Computed values

crystal  space group  method  formation energy [eV/atom]  expt.
Ac₂La₄B₂N₇  No. 12  r²SCAN+rVV10  -1.5  -
CaCl₂  No. 205  r2SCAN  -2.7  CaCl2 (Pnnm): formation enthalpy = -795.7 kJ/mol, or -2.749 eV/atom (298 K, experimental value from the JANAF tables)
BNH₂  No. 160  r²SCAN+rVV10  -0.7  -
AcAuPb  P63mc  r2SCAN  -0.8  -
CuSrSbOS₂  No. 11  r²SCAN+rVV10  -1.4  -
monoclinic NbSmO₄  -  r2SCAN  -3.4  -
Mn₃Ge₂Te₅  No. 164  r²SCAN+rVV10  -0.3  -
(CF4)(ClF3)  Cm  rev-vdW-DF2  -1.4  -
TiMo  P4/nmm  r2SCAN  -0.1  -
CdBa₂As₂  No. 36  HSE06  -1.1  -
Ba₂AsI  No. 166  r²SCAN+rVV10  -1.8  -
NbCuO₃  No. 161  r²SCAN+rVV10  -2.1  -
HfLiKTe₃  No. 62  r2SCAN  -1.2  -
SnHgCu₂Te₄  No. 121  HSE06  -0.3  -
PtNb₅Hf₂  No. 123  r2SCAN  -0.3  -
Ti4MoTe4  I4/m  PBEsol  -0.7  -
LaLiF₄  No. 88  r2SCAN  -4.0  -
Rh₂SrO₄  No. 11  r2SCAN  -1.6  -
CaGeH  No. 129  r2SCAN  -0.5  -
TlK₃F₄  No. 139  r2SCAN  -2.6  -
Pb₂Si₂PoO₈  No. 166  r²SCAN+rVV10  -2.0  -
YBi2O4Cl  P4/mmm  optB86b-vdW  -2.2  -
Li₅H₄F  No. 160  r2SCAN  -1.0  -
SnTlLiTe₂  No. 129  PBE  -0.5  -
Au3Cd  P63/mmc  PBEsol  -0.1  -
Ba₂NI  No. 166  r²SCAN+rVV10  -1.3  -
RuOsBeO  Pmc21  r2SCAN  -1.4  -
BiAgNa₂  No. 123  r²SCAN+rVV10  -0.1  -
Na₂CO₃  No. 9  PBE0  -1.8  Na2CO3 (C2/m): formation enthalpy = -1131 kJ/mol (298 K)
Mg₆SbPN₂  No. 123  r2SCAN  -0.8  -
ZnCd₂Si₂O₇  No. 113  r2SCAN  -2.2  -
Hg₃BrF₅  No. 8  r²SCAN+D4  -1.4  -